According to r²SCAN, SnO2 in I-42d has a density of 3.718 g/cm^3, a mean NN distance of 1.947 Å, a cell length a of 5.788 Å, a c lattice constant of 8.038 Å and a ⟨d_NN⟩ (Sn site, 4-fold coordination) of 1.947 Å. Experimentally, SnO2 (rutile, P42/mnm) has a density of 6.85 g/cm³.
At the PBEsol level, BaMg2BiAs in C2/m shows a density of 5.256 g/cm^3, a mean NN distance of 2.891 Å, a cell length a of 17.70 Å, a cell parameter along the b axis of 4.648 Å, a c lattice constant of 8.081 Å and an angle between the a and c axes of the conventional cell of 116.7 deg.
According to PBEsol, Ta2VN3 in P-6m2 has a density of 12.63 g/cm^3, a mean NN distance of 2.151 Å, a cell length a of 2.873 Å, a c lattice constant of 8.368 Å and a ⟨d_NN⟩ (V site, 6-fold coordination) of 2.105 Å.
According to PBEsol, Ca3SbCl3 in Pm-3m has a density of 2.833 g/cm^3, a mean NN distance of 2.944 Å, a cell length a of 5.889 Å and a ⟨d_NN⟩ (Sb site, 6-fold coordination) of 2.944 Å.
At the PBEsol level, SrHgO2 in R-3m (remark: doubtful) shows a density of 6.623 g/cm^3 and a c lattice constant of 19.01 Å.
According to PBEsol, CuY in Pm-3m has a density of 6.342 g/cm^3, a mean NN distance of 2.960 Å, a cell length a of 3.417 Å and a ⟨d_NN⟩ (Y site, 8-fold coordination) of 2.960 Å. In experiments on it, a = 3.476 Å.
At the PBEsol level, zinc-blende AlAs in F-43m (+3% uniaxial strain along [001]) shows a density of 3.657 g/cm^3, a mean NN distance of 2.469 Å, a shortest As nearest-neighbour distance of 2.469 Å, a longest As bond length in the first coordination shell of 2.469 Å and a ⟨ε_⊥⟩ of -0.957 %. As measured, unstrained AlAs (cubic, F-43m) has a density of 3.76 g/cm³ (300 K).
According to PBEsol, SbBN2 in P-4m2 has a density of 6.438 g/cm^3, a mean NN distance of 1.785 Å, a cell length a of 2.823 Å, a c lattice constant of 5.198 Å and a ⟨d_NN⟩ (Sb site, 4-fold coordination) of 2.301 Å.
According to PBEsol, ZrVB2 in P4/mmm has a density of 5.700 g/cm^3, a mean NN distance of 2.275 Å, a cell length a of 3.238 Å, a c lattice constant of 4.551 Å and a ⟨d_NN⟩ (B site, 6-fold coordination) of 2.285 Å.
At the PBEsol level, A15 Mo3Ge shows a density of 10.12 g/cm^3, a mean NN distance of 2.527 Å, a cell length a of 4.908 Å and a ⟨d_NN⟩ (Ge site, 12-fold coordination) of 2.744 Å. In experiments on Mo3Ge (Pm-3n), the density is 9.7 g/cm³ (cubic) and a = 4.93 Å (cubic).
According to PBEsol, Li4I3Br in Pm-3m has a density of 4.155 g/cm^3, a mean NN distance of 2.900 Å, a cell length a of 5.801 Å, a mean interatomic distance between bromine and its 6 nearest neighbouring atoms of 2.900 Å and a mean interatomic distance between iodine and its 6 nearest neighbouring atoms of 2.900 Å.
At the PBEsol level, fluorite-type LuH2 in Fm-3m shows a density of 9.611 g/cm^3, a mean NN distance of 2.149 Å, a cell length a of 4.964 Å and a ⟨d_NN⟩ (Lu site, 8-fold coordination) of 2.149 Å. In the lab, it shows a density of 9.22 g/cm³ (fluorite) and a = 5.033 Å (cubic fluorite-type, powder).